{"compound": "N2H8ThW6S20Br14", "space_group": "P-1", "system": "(-111)-oriented surface", "method": "band alignment (HSE06, as a correction to r²SCAN+rVV10)", "remark": "about 0.7 eV more on a face of like energy", "OER driving force of photogenerated holes at pH 7 from HSE06 [eV]": 0.57}
{"compound": "Sr21Sm2O24", "space_group": "P2/m", "system": "(001)-oriented surface", "method": "r²SCAN", "surface formation energy [J m⁻²]": 0.61}
{"compound": "Y4N2Te3", "space_group": "C2/m", "method": "r²SCAN", "energy relative to competing phases [meV per atom]": 46}
{"compound": "NiRh2", "space_group": "P6_3/mmc", "method": "r²SCAN", "site magnetic moment (max.) [μ_B]": 1.07, "magnetization [T]": 0.77, "absolute DOS spin polarization at E_F [%]": 34, "energy gain of the FM state over the most stable alternative spin configuration [meV per magnetic atom]": 7}
{"compound": "hexagonal Mg3BN3", "method": "HSE", "calculated E_g (direct) [eV]": 2.56}
{"compound": "Sc2GeO5", "space_group": "C2/c", "method": "r²SCAN", "ΔH_f [eV/atom]": -3.12}
{"compound": "Ba2PdPb", "space_group": "P2_1/m", "system": "(10-1)-oriented surface", "method": "GGA-PBEsol", "surface formation energy [J m⁻²]": 0.48}
{"compound": "cubic La2O3", "method": "r²SCAN", "V/N [Å³/atom]": 18.4, "measured": "volume = 18.62 Å³/atom (diffraction)"}
{"compound": "PbTi3(P2O7)4", "space_group": "R3", "method": "r²SCAN+U+rVV10", "calculated E_g [eV]": 2.86}
{"compound": "Ba6Mg21Al2", "space_group": "I4/mmm", "method": "r²SCAN", "ΔH_f [eV/atom]": -0.10}
{"compound": "Al2Ge3Se2", "space_group": "R-3m", "method": "r²SCAN+rVV10", "V/N [Å³/atom]": 24.0}
{"compound": "SrGa2Te4", "space_group": "P4/nbm", "method": "HSE", "calculated E_g [eV]": 0.92, "measured": "SrGa2Te4 (I4/mcm): band gap = 0.93 eV (powder, 295 K, diffuse reflectance)"}
{"compound": "Mg2GeO4", "space_group": "Fd-3m", "method": "r²SCAN", "incompressibility [GPa]": 177, "measured": "bulk modulus = 179 GPa (spinel, single crystal, 298 K, adiabatic)"}
{"compound": "Ti3Sn12TeO32", "space_group": "Fmmm", "method": "r²SCANh", "calculated E_g [eV]": 1.86}
{"compound": "V2O5", "space_group": "C2/m", "method": "DD-RSH-CAM", "calculated smallest vertical gap relative to the band gap E_g, both from DD-RSH-CAM [eV]": 0.16}
{"compound": "BSe", "space_group": "R-3m", "method": "r²SCAN+rVV10", "shear modulus μ [GPa]": 40, "E [GPa]": 95}
{"compound": "ScPt5Te2", "space_group": "I4/mmm", "method": "r²SCAN", "D_calc [g cm⁻³]": 13.51, "cohesive energy per atom [eV/atom]": 5.14, "DOS at the Fermi level [per eV per atom]": 0.69}
{"compound": "MnPd12Au8In3", "space_group": "P3m1", "method": "r²SCAN", "V/N [Å³/atom]": 16.4}
{"compound": "Ba2GaGeN", "space_group": "P2_1/m", "method": "HSE", "calculated E_g (direct) [eV]": 0.80, "calculated band gap with SOC [eV]": 0.38}
{"compound": "Tl2Ca2O5", "space_group": "Cmc2_1", "method": "HSE", "net magnetization [μB per atom]": 0.00}
{"compound": "PdTeSe", "space_group": "P3m1", "system": "(0001)-oriented surface", "method": "RPA, on RPBE's structures", "ΔE_ads of OH at the RPA level [eV]": 1.02, "E_ads(O) from the RPA [eV]": 1.93, "ΔE_O* − ΔE_OH* at the RPA level [eV]": 0.91}
{"compound": "La2Bi4Sn6O21", "space_group": "I-42d", "method": "r²SCAN", "ΔH_f [eV/atom]": -2.02}
{"compound": "Li11CuMo6O24", "space_group": "P1", "system": "(01-1) surface", "method": "r²SCAN", "surface formation energy [J m⁻²]": 0.46}
{"compound": "PdPt3Sn4S4", "space_group": "Pca21", "method": "HSE", "calculated E_g [eV]": 0.83}